Relaxed structures from a DFT study of Sc on Si's site in GeSi (F-43m)

They can include metastable forms and reference structures, such as a clean host or a free molecule. Learned potentials proposed many of the starting structures, and made any amorphous part.

A periodic cell (Ge27ScSi26, charge +1), relaxed in r2SCAN:
54
Lattice="-8.3202 0 8.3202 0 8.3202 8.3202 -8.3202 8.3202 0" pbc="T T T"
Ge -8.307 5.564 2.783
Ge -0.379 2.903 3.168
Si -4.182 4.174 4.137
Si -6.906 7.009 4.088
Si -9.812 9.531 4.283
Ge -5.542 5.619 5.491
Ge -2.765 2.84 5.557
Ge -8.288 8.245 5.606
Ge -5.526 11.04 5.572
Si -12.356 9.529 6.832
Si -6.896 4.139 6.858
Si -4.138 6.934 6.926
Si -9.681 6.829 6.957
Si -6.93 9.684 6.961
Si -9.667 12.497 6.975
Ge -5.149 2.907 7.94
Ge -13.858 5.564 8.332
Ge -5.541 8.28 8.329
Ge -2.783 11.041 8.316
Ge -8.296 11.084 8.345
Ge -11.025 13.94 8.331
Ge -8.274 5.447 8.363
Ge -11.03 8.243 8.354
Ge -16.495 8.496 8.469
Si -9.778 4.137 9.738
Si -6.925 6.892 9.715
Si -12.547 7.005 9.732
Si -9.678 9.684 9.712
Si -4.171 9.682 9.718
Sc -15.252 10.599 9.705
Si -12.391 12.455 9.691
Si -6.924 12.501 9.716
Si -9.624 15.323 9.704
Ge -14.003 8.503 10.951
Ge -11.145 5.616 11.099
Ge -8.31 8.28 11.1
Ge -11.066 11.041 11.117
Ge -5.553 11.08 11.086
Ge -13.899 13.763 11.064
Ge -11.141 16.564 11.082
Si -9.713 6.934 12.503
Si -12.501 9.65 12.458
Si -6.92 9.682 12.47
Si -9.677 12.461 12.47
Si -12.492 15.145 12.47
Si -15.274 12.455 12.57
Ge -13.878 16.566 13.823
Ge -11.086 8.344 13.874
Ge -8.321 11.042 13.859
Ge -11.085 13.793 13.875
Ge -16.629 13.94 13.937
Si -9.672 9.651 15.288
Si -12.492 12.46 15.281
Si -15.259 15.325 15.339

A periodic cell (Ge27ScSi26, atomic moments summing to 0.6 μB), relaxed in r2SCAN:
54
Lattice="-8.3202 0 8.3202 0 8.3202 8.3202 -8.3202 8.3202 0" pbc="T T T"
Ge -8.305 5.546 2.788
Ge -0.253 2.947 3.081
Si -6.905 6.986 4.108
Si -4.164 4.169 4.157
Si -9.756 9.628 4.233
Ge -5.553 5.6 5.502
Ge -8.295 8.277 5.572
Ge -11.088 11.101 5.554
Ge -5.524 11.054 5.56
Si -6.908 4.176 6.883
Si -9.689 6.887 6.949
Si -4.143 6.93 6.931
Si -12.407 9.623 6.884
Si -6.926 9.692 6.95
Si -9.686 12.483 6.956
Ge -5.229 2.958 8.056
Ge -13.851 5.545 8.332
Ge -8.29 5.504 8.35
Ge -11.065 8.274 8.346
Ge -5.533 8.297 8.329
Ge -8.303 11.081 8.337
Ge -2.756 11.053 8.324
Ge -11.043 13.91 8.339
Ge -16.578 8.332 8.385
Sc -15.33 10.273 9.617
Si -9.753 4.174 9.732
Si -6.92 6.919 9.721
Si -12.529 6.982 9.734
Si -9.69 9.693 9.716
Si -4.152 9.692 9.721
Si -12.4 12.501 9.723
Si -6.921 12.483 9.718
Si -9.661 15.273 9.708
Ge -13.97 8.419 10.985
Ge -11.136 5.597 11.088
Ge -8.312 8.298 11.108
Ge -11.08 11.054 11.119
Ge -5.541 11.079 11.1
Ge -13.87 13.829 11.094
Ge -11.097 16.598 11.092
Si -9.71 6.929 12.497
Si -12.506 9.649 12.455
Si -6.919 9.692 12.489
Si -9.681 12.46 12.485
Si -12.471 15.21 12.49
Si -15.242 12.5 12.561
Ge -11.098 8.33 13.862
Ge -8.316 11.053 13.885
Ge -11.081 13.82 13.88
Ge -16.624 13.908 13.916
Ge -13.871 16.597 13.864
Si -9.686 9.639 15.275
Si -12.476 12.458 15.278
Si -15.257 15.271 15.3

A periodic cell (Ge27ScSi26, charge -2, atomic moments summing to 0.5 μB), relaxed in r2SCAN with forces of up to 0.18 eV/Å left:
54
Lattice="-8.3202 0 8.3202 0 8.3202 8.3202 -8.3202 8.3202 0" pbc="T T T"
Ge -8.052 8.251 0.268
Ge -5.513 2.748 2.806
Ge -8.307 5.5 2.834
Ge -11.043 8.269 2.815
Ge -8.241 10.993 2.84
Si -6.893 7.026 4.057
Si -4.137 4.181 4.172
Si -9.693 9.711 4.207
Ge -5.522 5.655 5.466
Ge -8.258 2.705 5.583
Ge -13.825 8.271 5.6
Ge -8.298 8.272 5.556
Ge -11.074 11.091 5.565
Si -6.752 4.189 6.868
Si -4.117 6.947 6.941
Si -12.431 9.71 6.949
Si -6.912 9.685 6.94
Si -9.672 6.882 6.963
Si -9.677 12.481 6.958
Ge -13.804 5.501 8.333
Ge -11.075 8.271 8.339
Ge -5.518 8.305 8.348
Ge -8.29 11.07 8.345
Ge -11.057 13.872 8.349
Ge -8.271 5.499 8.355
Ge -13.802 10.996 8.4
Ge -2.751 11.015 8.371
Sc -8.078 2.581 8.56
Si -6.889 6.906 9.744
Si -12.576 7.027 9.744
Si -9.693 9.685 9.726
Si -12.437 12.463 9.695
Si -6.903 12.471 9.736
Si -9.647 15.223 9.727
Si -4.119 9.674 9.762
Si -9.775 4.177 9.868
Ge -14.205 8.569 10.751
Ge -11.162 5.652 11.107
Ge -8.284 8.306 11.119
Ge -11.107 11.04 11.126
Ge -13.833 13.81 11.124
Si -12.598 9.589 12.356
Si -9.69 6.946 12.517
Si -6.876 9.678 12.523
Si -9.677 12.395 12.521
Si -15.264 12.461 12.518
Si -12.443 15.212 12.517
Ge -11.127 8.364 13.825
Ge -13.831 11.04 13.846
Ge -11.058 13.791 13.902
Ge -16.606 13.872 13.9
Si -9.644 9.487 15.329
Si -12.443 12.397 15.278
Si -15.232 15.223 15.316

A periodic cell (Ge27ScSi26, charge +1), relaxed in r2SCAN with forces of up to 0.30 eV/Å left:
54
Lattice="-8.3202 0 8.3202 0 8.3202 8.3202 -8.3202 8.3202 0" pbc="T T T"
Sc -8.028 8.677 2.461
Ge -2.747 0.018 2.735
Ge -8.273 5.557 2.754
Si -4.169 4.161 4.136
Si -6.794 6.914 4.164
Si -9.774 9.779 4.238
Ge -11.049 5.533 5.517
Ge -8.271 8.34 5.527
Ge -2.859 2.832 5.634
Ge -5.513 5.493 5.603
Si -9.655 6.916 6.881
Si -4.137 6.943 6.921
Si -6.886 9.729 6.921
Si -9.677 12.471 6.949
Si -6.935 4.083 6.979
Si -12.508 9.607 6.974
Ge -8.158 0.128 8.202
Ge -11.058 2.778 8.288
Ge -8.304 5.542 8.309
Ge -2.821 5.487 8.291
Ge -13.822 5.573 8.281
Ge -11.017 8.286 8.296
Ge -5.524 8.317 8.309
Ge -8.284 11.088 8.32
Ge -13.931 10.956 8.396
Si -9.706 15.211 9.602
Si -9.735 4.2 9.694
Si -12.428 6.942 9.683
Si -6.905 6.921 9.688
Si -9.664 9.693 9.692
Si -4.135 9.731 9.668
Si -12.511 12.392 9.732
Si -6.883 12.504 9.666
Ge -13.767 8.471 10.926
Ge -8.333 2.948 11.12
Ge -11.103 5.568 11.092
Ge -8.292 8.296 11.078
Ge -11.034 11.078 11.088
Ge -5.535 11.09 11.065
Ge -13.844 13.862 11.084
Si -6.905 9.694 12.448
Si -12.417 15.231 12.441
Si -9.693 6.926 12.467
Si -12.429 9.699 12.469
Si -15.228 12.521 12.521
Si -9.66 12.484 12.457
Ge -11.067 8.316 13.843
Ge -13.825 11.094 13.842
Ge -8.292 11.079 13.83
Ge -13.827 16.607 13.799
Ge -8.322 5.563 13.876
Si -9.695 9.701 15.207
Si -12.445 12.485 15.227
Si -15.221 15.249 15.193

A periodic cell (Ge27ScSi26, atomic moments summing to 0.6 μB), relaxed in r2SCAN with forces of up to 0.13 eV/Å left:
54
Lattice="-8.3202 0 8.3202 0 8.3202 8.3202 -8.3202 8.3202 0" pbc="T T T"
Ge -0.034 0.154 0.152
Ge -5.545 2.8 2.757
Ge -8.329 5.599 2.786
Si -4.155 4.198 4.133
Si -9.635 9.691 4.089
Si -6.923 6.984 4.167
Ge -2.668 2.837 5.439
Ge -5.548 0.028 5.533
Ge -5.534 5.6 5.513
Ge -8.319 2.801 5.568
Ge -11.092 5.557 5.552
Ge -8.326 8.324 5.568
Si -12.375 9.823 6.84
Si -6.897 4.215 6.894
Si -9.708 6.937 6.949
Si -4.146 6.969 6.916
Si -6.927 9.735 6.925
Si -9.681 12.517 6.925
Ge -11.084 2.788 8.309
Ge -5.544 2.902 8.328
Ge -13.859 5.572 8.318
Ge -8.295 5.553 8.316
Ge -2.745 5.596 8.302
Ge -11.077 8.345 8.328
Ge -5.538 8.345 8.311
Ge -8.305 11.121 8.315
Sc -14.093 8.641 8.522
Si -9.635 4.115 9.693
Si -6.92 6.96 9.698
Si -4.152 9.734 9.702
Si -9.705 9.76 9.714
Si -12.436 12.54 9.678
Si -6.944 12.532 9.717
Si -9.723 15.292 9.703
Si -12.449 6.928 9.823
Ge -16.515 10.982 10.971
Ge -11.014 5.515 11.086
Ge -5.535 5.558 11.077
Ge -2.793 8.324 11.1
Ge -8.306 8.351 11.08
Ge -14.034 8.504 11.108
Ge -11.106 11.127 11.099
Si -15.237 12.438 12.41
Si -9.699 6.976 12.468
Si -12.484 9.711 12.473
Si -6.939 9.757 12.481
Si -9.697 12.503 12.48
Si -12.488 15.26 12.491
Ge -8.319 5.515 13.782
Ge -11.089 8.357 13.855
Ge -13.852 11.113 13.861
Si -15.359 15.234 15.217
Si -9.705 9.707 15.253
Si -12.477 12.5 15.257

A periodic cell (Ge27ScSi26, atomic moments summing to 0.6 μB), relaxed in r2SCAN with forces of up to 0.13 eV/Å left:
54
Lattice="-8.3202 0 8.3202 0 8.3202 8.3202 -8.3202 8.3202 0" pbc="T T T"
Ge -2.72 2.709 0.017
Ge -8.245 8.257 0.049
Ge -5.514 2.738 2.783
Ge -8.274 5.524 2.797
Ge -8.483 11.192 3.068
Si -6.875 6.997 4.081
Si -4.14 4.148 4.162
Si -9.726 9.617 4.244
Ge -5.529 5.597 5.486
Ge -11.05 5.478 5.572
Ge -8.266 8.256 5.574
Ge -5.495 11.034 5.564
Ge -11.066 11.082 5.564
Ge -8.288 13.875 5.591
Si -6.869 4.158 6.886
Si -4.124 6.915 6.93
Si -12.375 9.586 6.892
Si -9.652 6.861 6.957
Si -6.901 9.674 6.954
Si -9.668 12.465 6.965
Ge -5.141 2.971 8.048
Ge -13.817 5.516 8.336
Ge -5.509 8.281 8.335
Ge -8.281 11.062 8.341
Ge -11.026 13.897 8.341
Ge -8.261 5.474 8.364
Ge -11.033 8.242 8.358
Sc -15.416 10.325 9.419
Si -6.888 6.896 9.73
Si -12.522 6.974 9.742
Si -9.665 9.673 9.72
Si -4.123 9.668 9.729
Si -6.895 12.462 9.721
Si -9.645 15.24 9.723
Si -9.716 4.141 9.762
Si -12.36 12.494 9.751
Ge -14.007 8.479 10.908
Ge -11.118 5.577 11.094
Ge -8.286 8.275 11.111
Ge -11.048 11.034 11.13
Ge -13.843 13.811 11.114
Ge -11.066 16.583 11.108
Si -12.507 9.632 12.431
Si -9.689 6.908 12.498
Si -6.89 9.667 12.491
Si -9.65 12.44 12.498
Si -12.438 15.192 12.502
Si -15.218 12.477 12.571
Ge -11.092 8.313 13.844
Ge -8.283 11.025 13.894
Ge -13.847 16.572 13.87
Si -9.667 9.605 15.274
Si -12.441 12.427 15.284
Si -15.229 15.221 15.289

A periodic cell (Ge27ScSi26, charge -1), relaxed in r2SCAN with forces of up to 0.21 eV/Å left:
54
Lattice="-8.3202 0 8.3202 0 8.3202 8.3202 -8.3202 8.3202 0" pbc="T T T"
Ge -5.767 8.287 2.548
Ge -0.099 2.694 2.719
Si -4.186 4.167 4.133
Si -6.95 6.915 4.103
Si -9.762 9.702 4.152
Ge -2.792 2.782 5.526
Ge -5.568 5.567 5.507
Ge -8.354 8.282 5.5
Ge -5.564 11.042 5.511
Ge -0.017 5.64 5.628
Si -6.916 4.165 6.891
Si -9.726 6.902 6.912
Si -4.162 6.938 6.906
Si -12.485 9.704 6.878
Si -6.971 9.674 6.9
Si -9.716 12.489 6.924
Ge -5.592 2.699 8.22
Ge -8.339 5.501 8.299
Ge -2.693 5.64 8.302
Ge -11.136 8.282 8.284
Ge -5.562 8.305 8.302
Ge -2.747 11.043 8.304
Ge -8.339 11.073 8.301
Ge -5.56 13.828 8.27
Ge -16.326 8.54 8.637
Si -12.412 12.522 9.577
Si -9.748 4.165 9.72
Si -12.533 6.915 9.688
Si -6.964 6.913 9.677
Si -9.739 9.674 9.67
Si -4.164 9.69 9.694
Si -6.952 12.471 9.688
Si -9.617 15.338 9.675
Sc -14.172 10.907 10.785
Ge -5.567 5.532 11.076
Ge -11.131 5.565 11.072
Ge -8.338 8.305 11.079
Ge -11.127 11.041 11.081
Ge -5.567 11.069 11.073
Ge -8.371 13.828 11.08
Ge -11.108 16.593 11.074
Si -9.734 6.938 12.479
Si -12.498 9.485 12.463
Si -6.945 9.69 12.478
Si -9.721 12.412 12.475
Si -15.392 12.519 12.543
Si -12.49 15.214 12.474
Ge -11.016 8.345 13.944
Ge -8.335 11.044 13.896
Ge -11.109 13.804 13.852
Ge -13.887 16.594 13.857
Si -12.487 12.412 15.237
Si -15.288 15.337 15.346
Si -9.571 9.609 15.391

A periodic cell (Ge27ScSi26, charge -1), relaxed in r2SCAN with forces of up to 0.25 eV/Å left:
54
Lattice="-8.3202 0 8.3202 0 8.3202 8.3202 -8.3202 8.3202 0" pbc="T T T"
Ge -0.792 3.532 3.549
Si -4.13 4.145 4.121
Si -6.9 6.927 4.118
Si -9.726 9.586 4.146
Ge -5.537 5.522 5.483
Ge -8.3 8.251 5.543
Ge -11.129 11.016 5.548
Si -6.877 4.142 6.886
Si -9.731 6.917 6.93
Si -4.141 6.896 6.888
Si -6.938 9.69 6.91
Si -9.695 12.463 6.863
Si -12.547 9.71 6.971
Ge -8.275 5.526 8.254
Ge -11.133 8.307 8.311
Ge -5.532 8.289 8.277
Ge -2.78 11.046 8.268
Ge -8.328 11.084 8.289
Ge -11.054 13.836 8.279
Ge -13.924 11.057 8.367
Ge -16.58 8.415 8.46
Si -9.724 4.172 9.605
Si -12.449 12.462 9.632
Si -9.696 15.24 9.646
Si -6.925 6.923 9.677
Si -12.575 7.014 9.717
Si -9.717 9.697 9.676
Si -4.166 9.687 9.687
Si -6.945 12.477 9.689
Sc -15.768 10.366 10.16
Ge -5.496 5.528 11.024
Ge -11.141 5.597 11.019
Ge -2.8 8.244 11.046
Ge -14.04 8.434 10.99
Ge -8.319 8.312 11.063
Ge -11.113 11.065 11.076
Ge -5.55 11.081 11.073
Ge -8.336 13.857 11.083
Si -9.701 6.921 12.445
Si -12.5 9.632 12.432
Si -6.934 9.696 12.465
Si -9.704 12.441 12.461
Si -15.17 12.492 12.466
Si -12.501 15.236 12.484
Ge -11.088 8.302 13.829
Ge -13.836 11.046 13.846
Ge -11.095 13.833 13.847
Ge -8.323 11.062 13.872
Ge -16.59 13.912 13.876
Ge -13.889 16.628 13.881
Si -9.691 9.629 15.249
Si -12.502 12.488 15.251
Si -15.293 15.332 15.317
Ge -13.888 13.885 16.632

A periodic cell (Ge27ScSi26, charge -2, atomic moments summing to 0.5 μB), relaxed in r2SCAN with forces of up to 0.11 eV/Å left:
54
Lattice="-8.3202 0 8.3202 0 8.3202 8.3202 -8.3202 8.3202 0" pbc="T T T"
Ge -2.799 5.489 2.768
Si -6.894 7.002 4.061
Si -9.634 9.71 4.064
Si -4.165 4.126 4.186
Ge -5.591 5.584 5.494
Ge -8.315 8.295 5.494
Ge -2.773 8.304 5.543
Ge -11.092 10.975 5.523
Ge -8.327 13.799 5.574
Si -7.006 4.184 6.921
Si -9.682 6.905 6.91
Si -4.155 6.914 6.923
Si -6.939 9.682 6.909
Si -9.766 12.446 6.927
Si -12.523 9.547 6.95
Ge -4.714 3.568 7.499
Ge -11.081 8.227 8.328
Ge -5.551 8.294 8.31
Ge -8.331 11.069 8.298
Ge -8.373 5.507 8.357
Ge -16.445 8.423 8.425
Ge -11.063 13.897 8.367
Sc -14.608 10.362 9.054
Si -12.495 6.907 9.747
Si -6.941 6.904 9.708
Si -9.711 9.671 9.687
Si -4.151 9.68 9.698
Si -6.927 12.461 9.685
Si -9.623 15.322 9.666
Si -9.703 4.097 9.768
Si -12.491 12.498 9.794
Ge -13.975 8.419 10.895
Ge -16.492 10.964 10.94
Ge -8.341 8.275 11.101
Ge -11.095 11.039 11.106
Ge -5.546 11.062 11.088
Ge -8.308 13.864 11.073
Ge -11.063 16.611 11.076
Ge -13.916 13.832 11.151
Si -12.509 9.604 12.433
Si -9.723 6.872 12.496
Si -6.929 9.665 12.479
Si -15.323 12.418 12.472
Si -9.683 12.459 12.461
Si -12.472 15.226 12.454
Ge -13.86 11.047 13.824
Ge -13.895 16.536 13.848
Ge -8.336 11.034 13.876
Ge -11.09 13.825 13.856
Si -12.475 12.42 15.244
Si -9.667 9.601 15.284
Si -15.307 15.221 15.266
Ge -11.056 11.046 16.628
Ge -13.849 13.843 16.615

A periodic cell (Ge27ScSi26, charge -1), relaxed in r2SCAN:
54
Lattice="-8.3202 0 8.3202 0 8.3202 8.3202 -8.3202 8.3202 0" pbc="T T T"
Ge -5.518 2.771 2.751
Ge -8.296 5.544 2.759
Ge -11.065 8.31 2.755
Ge -0.151 2.94 2.947
Si -4.141 4.178 4.14
Si -6.894 6.95 4.125
Si -9.718 9.711 4.176
Ge -8.291 2.755 5.546
Ge -5.549 5.573 5.503
Ge -13.848 8.319 5.545
Ge -8.298 8.307 5.522
Ge -11.082 11.08 5.534
Si -6.891 4.191 6.89
Si -9.689 6.931 6.918
Si -4.127 6.934 6.9
Si -12.447 9.724 6.906
Si -6.91 9.705 6.905
Si -9.685 12.497 6.913
Ge -5.382 2.909 8.185
Ge -11.051 2.756 8.299
Ge -13.841 5.55 8.3
Ge -8.297 5.535 8.307
Ge -11.085 8.314 8.305
Ge -5.515 8.315 8.292
Ge -8.297 11.091 8.292
Ge -11.057 13.884 8.32
Ge -8.331 16.556 8.278
Si -9.726 4.198 9.706
Si -6.907 6.936 9.683
Si -12.489 6.963 9.706
Si -9.686 9.708 9.681
Si -4.129 9.704 9.687
Sc -15.326 9.945 9.661
Si -12.425 12.518 9.684
Si -6.909 12.483 9.684
Si -9.686 15.246 9.68
Ge -11.112 5.589 11.049
Ge -13.866 8.299 11.064
Ge -8.297 8.316 11.071
Ge -11.081 11.078 11.075
Ge -13.846 13.864 11.076
Si -12.475 9.664 12.439
Si -9.691 6.938 12.46
Si -6.905 9.706 12.462
Si -15.24 12.522 12.505
Si -9.675 12.462 12.459
Si -12.458 15.256 12.472
Ge -11.077 8.336 13.833
Ge -13.838 11.079 13.831
Ge -11.069 13.845 13.848
Ge -16.599 13.902 13.872
Si -9.68 9.658 15.236
Si -12.46 12.467 15.241
Si -15.245 15.262 15.246

A periodic cell (Ge64ScSi63, charge -1), relaxed in r2SCAN:
128
Lattice="-11.0936 0 11.0936 0 11.0936 11.0936 -11.0936 11.0936 0" pbc="T T T"
Ge -2.743 2.754 0.013
Ge -5.54 5.541 -0.001
Ge -5.548 2.776 2.77
Ge -8.325 5.557 2.769
Ge -2.843 5.619 2.797
Ge -11.08 8.335 2.798
Ge -13.85 11.09 2.782
Ge -11.074 13.842 2.916
Si -6.949 6.969 4.146
Si -9.658 9.824 4.055
Si -4.176 4.17 4.169
Si -12.506 12.488 4.211
Ge -5.548 -0.001 5.548
Ge -8.324 2.776 5.546
Ge -5.563 5.574 5.532
Ge -13.864 8.32 5.548
Ge -8.356 8.386 5.481
Ge -11.081 11.076 5.538
Ge -2.793 2.783 5.566
Ge -11.095 5.541 5.553
Si -6.926 4.17 6.918
Si -4.167 6.947 6.928
Si -9.709 6.985 6.885
Si -12.476 9.71 6.935
Si -6.945 9.725 6.898
Si -15.256 12.485 6.933
Si -9.713 12.49 6.923
Si -12.483 15.266 6.938
Ge -5.531 2.782 8.303
Ge -8.298 5.619 8.251
Ge -2.777 5.559 8.318
Ge -16.639 8.319 8.324
Ge -11.096 8.313 8.325
Ge -5.561 8.342 8.298
Ge -19.406 11.091 8.339
Ge -13.867 11.092 8.32
Ge -8.324 11.096 8.307
Ge -2.837 11.08 8.256
Ge -11.094 13.87 8.319
Ge -11.08 2.754 8.352
Si -9.583 4.2 9.666
Si -12.471 6.908 9.716
Si -6.923 6.954 9.703
Si -15.251 9.709 9.712
Si -9.707 9.713 9.702
Si -4.173 9.708 9.703
Si -17.978 12.488 9.684
Si -12.483 12.487 9.705
Si -6.938 12.483 9.703
Si -15.25 15.266 9.705
Si -9.71 15.265 9.704
Si -12.482 18.037 9.706
Ge -11.075 5.519 11.112
Ge -5.53 5.57 11.093
Ge -19.389 8.336 11.108
Ge -13.862 8.311 11.092
Ge -8.324 8.322 11.092
Ge -2.785 8.319 11.093
Ge -16.648 11.075 11.107
Ge -11.098 11.092 11.09
Ge -5.548 11.099 11.094
Ge -19.273 13.84 11.118
Ge -13.868 13.87 11.093
Ge -8.323 13.871 11.09
Ge -11.092 16.651 11.096
Ge -11.04 22.07 11.15
Sc -10.684 2.408 11.505
Si -9.695 6.93 12.492
Si -15.302 6.985 12.479
Si -12.486 9.712 12.481
Si -6.935 9.712 12.481
Si -18.131 9.825 12.53
Si -15.265 12.49 12.475
Si -9.711 12.486 12.476
Si -4.151 12.474 12.492
Si -17.983 15.282 12.475
Si -12.483 15.265 12.477
Si -6.938 15.259 12.48
Si -15.253 18.04 12.479
Si -9.709 18.049 12.478
Si -12.494 20.769 12.479
Si -12.523 4.201 12.602
Ge -19.706 11.378 13.575
Ge -16.706 8.386 13.832
Ge -11.095 8.322 13.864
Ge -5.548 8.323 13.869
Ge -13.88 11.096 13.863
Ge -8.322 11.098 13.866
Ge -16.658 13.849 13.884
Ge -11.098 13.871 13.864
Ge -19.41 16.623 13.873
Ge -13.871 16.645 13.87
Si -18.141 12.421 15.139
Si -15.289 9.726 15.243
Si -12.485 12.483 15.25
Si -15.258 15.25 15.25
Si -9.707 15.26 15.25
Si -12.484 6.954 15.265
Si -9.706 9.712 15.253
Si -6.933 12.485 15.255
Si -20.808 15.281 15.299
Si -18.028 18.028 15.253
Si -12.476 18.029 15.255
Si -15.251 20.806 15.254
Ge -13.891 8.341 16.627
Ge -8.318 8.323 16.64
Ge -16.703 11.138 16.578
Ge -11.094 11.099 16.64
Ge -19.396 13.849 16.623
Ge -13.866 13.868 16.643
Ge -16.639 16.638 16.641
Ge -11.095 5.57 16.659
Si -12.484 9.707 18.015
Si -15.299 12.485 17.982
Si -9.696 12.474 18.037
Si -12.471 15.242 18.048
Si -18.031 15.25 18.023
Si -20.802 18.041 18.029
Si -15.254 18.03 18.027
Si -18.028 20.805 18.032
Ge -11.094 8.319 19.404
Ge -16.638 13.868 19.415
Ge -19.411 16.644 19.41
Ge -13.867 16.634 19.414
Si -12.505 12.343 20.776
Si -15.234 15.242 20.81
Si -18.026 18.029 20.806
Si -20.802 20.769 20.789

A periodic cell (Ge64ScSi63, charge -1), relaxed in r2SCAN:
128
Lattice="-11.0936 0 11.0936 0 11.0936 11.0936 -11.0936 11.0936 0" pbc="T T T"
Ge -2.767 0 2.77
Ge -5.547 2.773 2.773
Ge -8.321 5.551 2.771
Ge -11.092 8.328 2.774
Ge -8.27 11.028 2.824
Ge -0.132 2.898 2.914
Si -4.162 4.168 4.158
Si -6.935 6.943 4.158
Si -9.689 9.701 4.171
Si -12.513 12.493 4.193
Ge -8.321 2.774 5.547
Ge -11.096 5.545 5.549
Ge -5.55 5.552 5.544
Ge -13.866 8.319 5.548
Ge -11.09 11.095 5.542
Ge -2.795 2.771 5.565
Ge -8.329 8.318 5.55
Si -6.935 4.167 6.932
Si -9.709 6.948 6.923
Si -4.163 6.941 6.934
Si -12.477 9.712 6.931
Si -6.934 9.713 6.927
Si -15.253 12.482 6.932
Si -9.709 12.486 6.931
Si -12.481 15.26 6.933
Ge -11.089 2.765 8.336
Ge -13.864 5.543 8.324
Ge -2.773 5.55 8.321
Ge -8.332 5.574 8.293
Ge -16.64 8.318 8.322
Ge -11.096 8.32 8.322
Ge -5.551 8.326 8.322
Ge -19.416 11.093 8.327
Ge -13.865 11.092 8.32
Ge -8.321 11.095 8.316
Ge -16.622 13.862 8.299
Ge -11.095 13.869 8.32
Ge -8.319 16.639 8.319
Si -9.684 4.192 9.678
Si -12.475 6.929 9.713
Si -6.936 6.937 9.706
Si -15.255 9.712 9.709
Si -9.706 9.711 9.705
Si -4.158 9.713 9.706
Si -17.996 12.494 9.677
Si -12.481 12.485 9.707
Si -6.933 12.483 9.706
Si -15.255 15.259 9.706
Si -9.707 15.258 9.707
Si -12.481 18.034 9.706
Ge -8.184 2.893 10.97
Ge -0.078 10.992 11.018
Ge -13.851 2.765 11.098
Ge -11.087 5.537 11.1
Ge -19.412 8.329 11.093
Ge -13.866 8.321 11.091
Ge -8.321 8.323 11.094
Ge -16.646 11.092 11.096
Ge -11.094 11.094 11.093
Ge -5.546 11.094 11.094
Ge -13.867 13.87 11.093
Ge -8.32 13.868 11.094
Ge -11.094 16.644 11.093
Ge -16.618 16.666 11.101
Ge -13.879 19.404 11.101
Si -12.511 4.195 12.502
Si -15.265 6.949 12.477
Si -9.706 6.936 12.48
Si -18.018 9.701 12.499
Si -12.482 9.712 12.481
Si -6.934 9.711 12.481
Si -15.258 12.485 12.476
Si -9.708 12.485 12.481
Si -4.158 12.483 12.481
Sc -20.835 12.593 12.456
Si -17.995 15.288 12.465
Si -12.479 15.258 12.479
Si -6.933 15.258 12.481
Si -15.25 18.036 12.482
Si -9.707 18.036 12.478
Si -12.5 20.782 12.464
Ge -8.325 5.54 13.863
Ge -13.896 5.577 13.855
Ge -16.636 8.319 13.857
Ge -11.093 8.322 13.864
Ge -5.548 8.321 13.87
Ge -13.872 11.096 13.865
Ge -8.322 11.095 13.868
Ge -16.65 13.862 13.866
Ge -11.094 13.868 13.87
Ge -13.867 16.64 13.869
Si -15.257 15.251 15.249
Si -12.48 6.937 15.25
Si -15.257 9.711 15.254
Si -9.708 9.71 15.255
Si -18.021 12.454 15.26
Si -12.482 12.48 15.254
Si -6.934 12.484 15.254
Si -20.818 15.289 15.286
Si -9.705 15.259 15.253
Si -18.032 18.025 15.251
Si -12.477 18.031 15.251
Si -15.25 20.805 15.251
Ge -13.866 8.322 16.638
Ge -8.317 8.322 16.641
Ge -16.633 11.104 16.645
Ge -11.092 11.095 16.643
Ge -5.547 11.091 16.64
Ge -19.416 13.862 16.628
Ge -13.866 13.869 16.641
Ge -16.642 16.637 16.639
Ge -22.179 16.667 16.663
Si -12.482 9.712 18.028
Si -15.258 12.483 18.021
Si -9.705 12.483 18.031
Si -18.032 15.25 18.022
Si -12.474 15.248 18.035
Si -20.799 18.037 18.031
Si -15.253 18.025 18.028
Si -18.028 20.806 18.031
Ge -13.884 11.105 19.396
Ge -16.639 13.868 19.413
Ge -22.179 19.405 19.402
Si -12.495 12.449 20.785
Si -15.246 15.247 20.807
Si -18.031 18.029 20.804
Si -20.818 20.783 20.781
Ge -16.638 16.638 22.183
